Task: estimate the DFT (r2SCAN) result for rock-salt chromium nitride (remark: in its own antiferromagnetic order).
Answer: net magnetic moment μ 0.00 μB per atom

Q: What does revTPSS give for magnesium chromite (Cmcm) (remark: in its own antiferromagnetic order)?
A: The net magnetic moment μ is 0.00 μB per atom.

In experiments on GaMnNi2 (Fm-3m), the saturation moment per atom is 1.04 μB (L21, spontaneous magnetisation at 4.2 or 5 K).
Task: estimate the BLYP result for GaMnNi2 (Fm-3m).
Answer: net magnetic moment μ 1.03 μB per atom

Q: What does OFR2 give for Cu2CeSi2 (I4/mmm)?
A: The net magnetic moment μ is 0.00 μB per atom.

Q: What does DFT-PBEsol give for Ir2EuSi2 (I4/mmm) (remark: in its own antiferromagnetic order)?
A: The net magnetic moment μ is 0.00 μB per atom.

Q: What does DFT-PBEsol give for Bi2Fe4O9 (Pbam) (remark: in its own antiferromagnetic order)?
A: The net magnetic moment μ is 0.00 μB per atom.

When Eu3Fe5O12 (Ia-3d) is measured, the saturation moment per atom is 0.139 μB (garnet).
Q: What does revPBE give for Eu3Fe5O12 (Ia-3d)?
A: The net magnetic moment μ is 1.15 μB per atom.

In experiments on FePt (P4/mmm), the net moment is 1.7 μB/atom.
Task: estimate the PBE+D3 result for L10 FePt (P4/mmm) (remark: in its own antiferromagnetic order).
Answer: net magnetic moment μ 0.00 μB per atom